LaPO4 in P21/c by PET-MAD (a learned potential that was trained on r²SCAN), at its own relaxed structure and not DFT's → volume 12.8 Å³ per atom; vs measured: volume = 12.79 Å³/atom (diffraction)
Ba2ZnV2O8 in P21/c by r²SCAN+D4 → volume 15.1 Å³ per atom; vs measured: volume = 15.12 Å³/atom (diffraction)
Ti2Ga in P63/mmc by HSE06 hybrid DFT → volume 16.2 Å³ per atom; vs measured: volume = 16.15 Å³/atom (diffraction)
AlB2-type chromium diboride by PET-OMATPES (a learned potential that was trained on r²SCAN), at its own relaxed structure and not DFT's → volume 7.9 Å³ per atom; vs measured: volume = 7.82 Å³/atom (diffraction)
famatinite-type Cu3SbSe4 by HSE06+D3 → volume 21.8 Å³ per atom; vs measured: volume = 22.59 Å³/atom (diffraction)
AlBr3 (aluminium tribromide) in P21/c by BEEF-vdW → volume 38.5 Å³ per atom; vs measured: volume = 34.16 Å³/atom (293 K, diffraction)
δ-niobium(III) nitride by r2SCAN meta-GGA → volume 10.7 Å³ per atom; vs measured: volume = 10.50 Å³/atom (diffraction)
B1 yttrium(III) nitride by PET-OMATPES (a learned potential that was trained on r²SCAN), at its own relaxed structure and not DFT's → volume 14.7 Å³ per atom; vs measured: volume = 14.65 Å³/atom (diffraction)
Cd2SnO4 (dicadmium stannate) in Pbam by r²SCANh → volume 12.6 Å³ per atom; vs measured: volume = 12.51 Å³/atom (diffraction)
alpha-dysprosium sesquisulfide by DFT (PBEsol) → volume 20.6 Å³ per atom; vs measured: volume = 21.38 Å³/atom (diffraction)
chalcopyrite LiGaTe2 in I-42d by HSE06 hybrid DFT → volume 30.0 Å³ per atom
tetragonal strontium tungsten oxide by revPBE → volume 15.8 Å³ per atom
Nd3Ni13B2 in P6/mmm by r²SCANh → volume 13.1 Å³ per atom; vs measured: volume = 13.14 Å³/atom (diffraction)
powellite (calcium molybdenum oxide) by MS2 → volume 13.0 Å³ per atom; vs measured: volume = 12.99 Å³/atom (298 K, diffraction)
Tb4GaSbS9 in Aea2 by vdW-DF3-opt2 → volume 21.6 Å³ per atom; vs measured: volume = 21.94 Å³/atom (293 K, diffraction)
CoSn-type RhPb by r²SCAN+D3 → volume 20.6 Å³ per atom; vs measured: volume = 20.61 Å³/atom (diffraction)
zirconium tin carbide MAX phase in P63/mmc by B3LYP → volume 18.5 Å³ per atom
Ni3B (trinickel boride) in Pnma by r2SCAN meta-GGA → volume 9.2 Å³ per atom; vs measured: volume = 9.48 Å³/atom (293 K, diffraction)
γ-titanium monoaluminide by r2SCAN meta-GGA → volume 16.1 Å³ per atom
half-Heusler TiPtSn in F-43m by HSEsol → volume 19.1 Å³ per atom; vs measured: volume = 19.48 Å³/atom (diffraction)
demicheleite-(I) (bismuth thioiodide) in Pnma by DFT (PBE) (remark: it relaxed far from the starting structure) → volume 35.1 Å³ per atom; vs measured: volume = 29.62 Å³/atom (diffraction)
Bi3(TeO6)(BO3) in P63 by optB88-vdW → volume 14.2 Å³ per atom; vs measured: volume = 13.97 Å³/atom (293 K, diffraction)
Ba5In4Te4S7 in Imm2 by r²SCAN0 → volume 32.0 Å³ per atom; vs measured: volume = 31.43 Å³/atom (293 K, diffraction)
CsCeCdSe3 in Cmcm by rev-vdW-DF2 → volume 32.8 Å³ per atom; vs measured: volume = 32.91 Å³/atom (153 K, diffraction)
NaCl-type lanthanum monosulphide by HSE06 hybrid DFT → volume 25.1 Å³ per atom; vs measured: volume = 25.08 Å³/atom (diffraction)
C15 CaAl2 by vdW-DF3-opt2 → volume 20.9 Å³ per atom; vs measured: volume = 21.49 Å³/atom (diffraction)
defect chalcopyrite HgIn2Te4 by r²SCANh → volume 36.0 Å³ per atom; vs measured: volume = 33.81 Å³/atom (diffraction)
Hg3AsS4Cl in P63mc by BEEF-vdW → volume 27.7 Å³ per atom
bcc molybdenum by vdW-DF-cx → volume 15.4 Å³ per atom; vs measured: volume = 15.59 Å³/atom (diffraction)
paraelectric antimony sulphoiodide by optB88-vdW → volume 30.8 Å³ per atom; vs measured: volume = 29.49 Å³/atom (diffraction)
K2B4O7 (dipotassium tetraborate) in P-1 by PET-OMATPES (a learned potential that was trained on r²SCAN), at its own relaxed structure and not DFT's → volume 11.9 Å³ per atom; vs measured: volume = 11.92 Å³/atom (diffraction)
orthorhombic palladium diselenide by revTPSS → volume 21.7 Å³ per atom; vs measured: volume = 21.20 Å³/atom (diffraction)